Calculated properties

Task: estimate the r2SCAN+rVV10 result for Hf2Br6Cl [C2/m].
Answer: volume 29.8 Å³ per atom

Task: estimate the PBE result for K3BP2 [P42/mnm].
Answer: formation energy -0.33 eV per atom

Q: What does PBEsol give for cubic GaMo4S8?
A: The largest atomic moment is 0.15 μB, the magnetisation is 0.05 T, the size of the spin polarisation at Fermi level is 62 % and the lead of parallel spins over the best other order is 5 meV per magnetic atom.

Q: What does r2SCAN give for K3P [P63/mmc]?
A: The electronic permittivity by r2SCAN is 5.78.

Task: estimate the r2SCAN result for LiCuSbO4 [P2/c].
Answer: density 5.36 g/cm³, energy above competing phases 91 meV/atom and cohesive energy 4.22 eV/atom

Q: What does r2SCAN+rVV10 give for FrSrSb [P4/nmm]?
A: The net magnetic moment is 0.00 μB per atom.

Task: estimate the r2SCAN result for Mn3B [I4/mcm].
Answer: density 6.77 g/cm³, energy above competing phases 81 meV/atom, cohesive energy 4.12 eV/atom and states at Fermi level 0.40 per eV per atom

Task: estimate the PBE result for LiSr2MnH6 [Fm-3m].
Answer: volume 10.6 Å³ per atom

Task: estimate the r2SCAN+rVV10 result for NaBa2Sb [Fm-3m].
Answer: net magnetic moment 0.00 μB per atom

Q: What does r2SCAN+rVV10 give for Cs2AgBSe4 [Pc]?
A: The density is 4.35 g/cm³ and the cohesive energy is 3.44 eV/atom.

Q: What does r2SCANh give for NaLu3ZnO6 [R-3c]?
A: The net magnetic moment is 0.00 μB per atom.

Task: estimate the r2SCAN result for Na3W2Mo2O12 [P4/mmm].
Answer: density 5.97 g/cm³, cohesive energy 5.65 eV/atom and states at Fermi level 0.182 per eV per atom

Q: What does r2SCAN give for Li6MgHfO6 [R3]?
A: The volume is 9.4 Å³ per atom.

Q: What does r2SCAN give for Li2MgH4 [Imma]?
A: The computed band gap is 3.62 eV.

Task: estimate the a learned potential, which relaxed it where DFT didn't result for Pd3Tl2Pb4 [P6/mmm].
Answer: volume, as a learned potential alone relaxes it 24.11 Å³ per atom, formation energy, as a learned potential alone relaxes it -0.146 eV per atom and energy above rivals, as a learned potential alone relaxes it 82 meV per atom

Q: What does RPBE give for Ta3ReS6 [P6322] (compare: mixture)?
A: The band gap in RPBE is 0.00 eV.

Task: estimate the r2SCAN+D4 result for C4H4O4Br2 [C2/c].
Answer: volume 12.4 Å³ per atom
Experimentally, it has a volume of 13.24 Å³/atom (298 K, diffraction).

Q: What does HSE06 give for orthorhombic CuTe?
A: The volume is 24.4 Å³ per atom.
When CuTe (Pmmn) is measured, the volume is 22.45 Å³/atom (diffraction).

Task: estimate the G0W0 with spin-orbit coupling result for NaNO2 [Imm2].
Answer: computed band gap 7.09 eV
Experiment gives it an optical gap of 3.14 eV (single crystal, 298 K, approximate, optical absorption edge).

Q: What does PBEsol+DMFT at 600 K, paramagnetic give for MnNbI6 [R3] (double counting: following, kelvin: 600)?
A: The gap of the paramagnet by DMFT is 0.0 eV, the paramagnet's largest lasting local moment along one axis by DMFT is 4.8 μB and the largest instantaneous local moment along one axis by DMFT is 4.82 μB.

Q: What does HSE06 give for BaSrSn2N4 [I-4]?
A: The computed band gap is 2.27 eV.

Task: estimate the r2SCAN result for KAu(CN)2 [R-3m].
Answer: formation energy -0.09 eV per atom

Task: estimate the r2SCAN result for Pb3Ti4F18 [R-3].
Answer: volume 15.2 Å³ per atom

Q: What does r2SCAN+rVV10 give for NaLi2BiS3 [P3m1]?
A: The volume is 20.6 Å³ per atom.

Task: estimate the r2SCAN+U+rVV10 result for K3FeCl5 [C2/c].
Answer: computed least direct gap 2.00 eV

Task: estimate the optB86b-vdW result for PbBi4Te4S3 [P-3m1].
Answer: volume 30.7 Å³ per atom

Q: What does r2SCAN+rVV10 give for ClF [Cm]?
A: The volume is 20.7 Å³ per atom.

Q: What does r2SCAN give for W3Co2Si [Fd-3m]?
A: The volume is 13.1 Å³ per atom.

Task: estimate the r2SCAN result for Na3ScMoO5 [C2/m].
Answer: formation energy -2.40 eV per atom

Q: What does r2SCAN give for BaZnGa [P6/mmm]?
A: The volume is 28.7 Å³ per atom.

Q: What does optB86b-vdW give for ThSiCl [P-3m1]?
A: The density is 6.62 g/cm³ and the states at Fermi level is 0.293 per eV per atom.

Task: estimate the r2SCAN result for V2TeI2 [P63/mmc].
Answer: density 5.40 g/cm³, energy above competing phases 6 meV/atom and cohesive energy 3.59 eV/atom